DFT results

[AM05] Ag₄AlBa₂Ga₃ (C222, orthorhombic), neutral aluminum-on-silver antisite (Al_Ag) (site 1 of 3), calculated in a cell of 30 atoms: density of states within about 0.4 eV of the Fermi energy = 0.556 states/eV per atom
[hybrid DFT (HSE06)] PdPtSn₄ (P4/mmm, tetragonal), neutral native palladium interstitial (Pdᵢ), calculated in a cell of 24 atoms: density of states within about 0.4 eV of the Fermi energy = 0.335 states/eV per atom
[MACE-MPA-0 (machine-learned potential)] YInO3 (P63cm), Ti substituting for In, 1 in 6: energy of substitution = -4.14 eV
[r2SCAN+D3(BJ)-ATM] InSe₂, 2D sheet: electron affinity = 4.97 eV
[hybrid DFT (HSE06)] Al₂Ru₃Ti (P4/mmm, tetragonal), neutral aluminum-on-titanium antisite (Al_Ti), calculated in a cell of 24 atoms: density of states within about 0.4 eV of the Fermi energy = 0.476 states/eV per atom
[hybrid DFT (HSE06)] CuGd₃S₇Sn (P6₃, hexagonal), neutral gadolinium monovacancy (V_Gd), 24-atom host supercell, chemical potentials taken from the elemental phases (remark: doubtful: it includes the strain energy of another functional's geometry): formation energy = 9.01 eV
[r2SCAN+SOC] C₂Hf₃N₅Nb₄ (Cm, monoclinic), neutral nitrogen monovacancy (V_N) (site 3 of 5), calculated in a cell of 42 atoms: density of states within about 0.4 eV of the Fermi energy = 0.324 states/eV per atom
[DFT (LDA)] γ-gallium selenide (R3m, no. 160), rhenium atom occupying a selenium lattice site (site 2 of 2), site fraction 1/14: computed gap between the highest occupied and lowest unoccupied levels = 0.000 eV
[DFT (r2SCAN)] Au₈HfIn₄Zr₇ (Amm2, orthorhombic): density of states within about 0.4 eV of the Fermi energy = 0.552 states/eV per atom, arithmetic mean of the Voigt and Reuss shear moduli = 60.18 GPa, E_Hill = 157.5 GPa, mixing energy relative to Hf₂Au₂In and Zr₂Au₂In in the P42/mnm structure = 0.148 meV/atom, ν_H = 0.309, polycrystalline longitudinal sound velocity = 4.316 km s⁻¹
[DFT (r2SCAN)] Al₃Fe₂Si (Fd-3m, cubic): lattice parameter a = 10.66 Å; vs observed: a = 10.806 Å (single crystal, single-crystal X-ray diffraction)
[DFT (r2SCAN)] NbRu₅Ti₄ (P4/mmm, tetragonal): lattice parameter a = 3.073 Å, c-axis length = 15.52 Å, density ρ = 8.946 g/cm3, nearest-neighbor distance averaged over all atoms = 2.659 Å, min. internuclear distance = 2.648 Å
[DFT (r2SCAN)] HoAgTe2 (P-421m), (100) surface, 3.5 Å film: surface energy γ = 0.53 J m-2